Calculated properties

crystal & symmetry & case & functional & remark & result & measured \\
\hline
CdRuNi2C & P4/mmm & - & HSE06 & - & density of states within about 0.2 eV of the Fermi energy 0.115 states/eV per atom & - \\
SnPbAs2 & #160 & constrained to the SnSbAs2 lattice & HISS & - & density of states within about 0.2 eV of the Fermi energy 0.394 states/eV per atom; avg. Fermi velocity vF 7.682 10⁵ m/s & - \\
TiCu2Ga5 & I4/mmm & -1% biaxial strain in the (001) plane & r2SCAN & - & density of states within about 0.2 eV of the Fermi energy 0.260 states/eV per atom; energy relative to the unstrained structure 1.462 meV/atom; direction-averaged in-plane stress σip (positive for tension) -1.766 GPa & - \\
PdTeSe & #31 & - & WC & - & density of states within about 0.2 eV of the Fermi energy 0.489 states/eV per atom & - \\
Ag2Cu3CoSn2 & #6 & under 4 GPa pressure & PBEsol & - & density of states within about 0.2 eV of the Fermi energy 0.499 states/eV per atom & - \\
Rb2K2SnBi2 & #166 & - & r2SCAN & - & density of states within about 0.2 eV of the Fermi energy 1.068 states/eV per atom & - \\
Nb4GaC2As & #187 & under 3 GPa pressure & LAK & - & density of states within about 0.2 eV of the Fermi energy 0.318 states/eV per atom & - \\
YTi2S4I & #123 & -2% biaxial strain parallel to (001) & LDA & - & density of states within about 0.2 eV of the Fermi energy 0.686 states/eV per atom & - \\
Ni2RuTaO6 & #146 & - & r2SCAN & doubtful & density of states within about 0.2 eV of the Fermi energy 0.479 states/eV per atom & - \\
Pd3FePt4 & #123 & constrained to the Mn3FePt4 lattice & LAK & - & density of states within about 0.2 eV of the Fermi energy 0.809 states/eV per atom; spin polarization near the Fermi level -38.15 %; maximum local spin moment 3.452 Bohr magnetons & - \\
Sn3Se4 & C2/m & at 4.5 GPa & r2SCAN & - & density of states within about 0.2 eV of the Fermi energy 0.325 states/eV per atom & - \\
Cu2Te & C2/m & - & LDA & - & density of states within about 0.2 eV of the Fermi energy 0.227 states/eV per atom & - \\
HfN (hafnium nitride) & #189 & +3% biaxial strain parallel to (0001) & AM05 & - & density of states within about 0.2 eV of the Fermi energy 0.635 states/eV per atom; energy relative to the unstrained structure 33.45 meV/atom; direction-averaged in-plane stress σip (positive for tension) 13.74 GPa & - \\
AlMo & #12 & - & r2SCAN+SOC & - & density of states within about 0.2 eV of the Fermi energy 0.577 states/eV per atom & - \\
Fe2CrCSn & #123 & +1% biaxial strain parallel to (001) & rVV10 & - & density of states within about 0.2 eV of the Fermi energy 0.760 states/eV per atom; spin polarization near the Fermi level -29.05 %; maximum local spin moment 1.465 Bohr magnetons; magnetocrystalline anisotropy per atom (positive favours an easy axis over an easy plane) 0.067 meV/atom; MAE density (easy axis if positive) 0.877 MJ/m³; mL (most magnetic element) 0.033 Bohr magnetons & - \\
CsCl-type neptunium monoselenide & - & - & PBEsol+SOC & - & density of states within about 0.2 eV of the Fermi energy 2.290 states/eV per atom; maximum local spin moment 3.899 Bohr magnetons; maximum magnitude of the site-projected orbital moment 3.011 Bohr magnetons & NpSe (Fm-3m): ordered moment = 1.3 μB (for Np) \\
CrCo2PtN & #123 & - & BEEF-vdW & - & density of states within about 0.2 eV of the Fermi energy 1.087 states/eV per atom; spin polarization near the Fermi level 5.80 %; maximum local spin moment 2.094 Bohr magnetons & - \\
Ta3CoNi2Si3 & #156 & - & LAK & doubtful: the average over energy may be far from the value at the Fermi level itself, and can even change the other way & density of states within about 0.2 eV of the Fermi energy 0.412 states/eV per atom & - \\
Ni4CuSn & C2/m & - & r2SCAN & - & density of states within about 0.2 eV of the Fermi energy 0.771 states/eV per atom & - \\
Nb2Cu & #194 & - & r2SCAN & - & density of states within about 0.2 eV of the Fermi energy 0.857 states/eV per atom & - \\
Pu & Fm-3m & - & PBEsol & not the ground state & density of states within about 0.2 eV of the Fermi energy 4.532 states/eV per atom; avg. Fermi velocity vF 2.125 10⁵ m/s; spin polarization near the Fermi level 71.34 %; maximum local spin moment 4.124 Bohr magnetons; relative energy vs. the P21/m polymorph 801.2 meV/atom & - \\
TaSn & #139 & - & SCAN & - & density of states within about 0.2 eV of the Fermi energy 0.717 states/eV per atom; avg. Fermi velocity vF 3.918 10⁵ m/s & - \\
VTi2Si2C5 & #156 & - & r2SCAN & - & density of states within about 0.2 eV of the Fermi energy 0.366 states/eV per atom; spin polarization near the Fermi level 56.27 %; maximum local spin moment 0.497 Bohr magnetons & - \\
Nb4Zn3 & #191 & - & PBEsol & doubtful & density of states within about 0.2 eV of the Fermi energy 0.638 states/eV per atom & - \\
SnZr2Se3Te2S & #8 & - & rev-vdW-DF2 & - & density of states within about 0.2 eV of the Fermi energy 0.319 states/eV per atom & - \\
ZrIrCo4 & #216 & uniaxial ε_[001] = +1.5%, ε⊥ = 0 & r2SCAN & - & density of states within about 0.2 eV of the Fermi energy 0.846 states/eV per atom; spin polarization near the Fermi level -44.51 %; maximum local spin moment 1.883 Bohr magnetons; mL (most magnetic element) 0.070 Bohr magnetons; energy relative to the unstrained structure 2.991 meV/atom; longitudinal stress in uniaxial tension (+) or compression (−) 4.540 GPa & - \\
PtPd6Au & P4/mmm & - & PBEsol & - & density of states within about 0.2 eV of the Fermi energy 1.880 states/eV per atom & - \\
Ti5Ga2C3 & R-3m & - & mBEEF & - & density of states within about 0.2 eV of the Fermi energy 0.301 states/eV per atom & - \\
Ti2PSe2 & #166 & - & rev-vdW-DF2 & - & density of states within about 0.2 eV of the Fermi energy 0.424 states/eV per atom & - \\
ordered TiSi0.5Ge0.5 & #47 & shear strain of +3% between the [001] and [100] directions & r2SCAN & - & density of states within about 0.2 eV of the Fermi energy 0.529 states/eV per atom; avg. Fermi velocity vF 3.834 10⁵ m/s; energy relative to the unstrained structure 2.582 meV/atom; shearing stress 1.752 GPa & - \\
MnFe2Ni & #123 & +1.6% biaxial strain parallel to (001) & OFR2 & doubtful & density of states within about 0.2 eV of the Fermi energy 0.881 states/eV per atom; avg. Fermi velocity vF 3.407 10⁵ m/s; spin polarization near the Fermi level 12.71 %; maximum local spin moment 2.181 Bohr magnetons & - \\
MnWS2Se2 & P-3m1 & - & rev-vdW-DF2 & - & density of states within about 0.2 eV of the Fermi energy 0.362 states/eV per atom; spin polarization near the Fermi level -42.11 %; maximum local spin moment 2.673 Bohr magnetons & - \\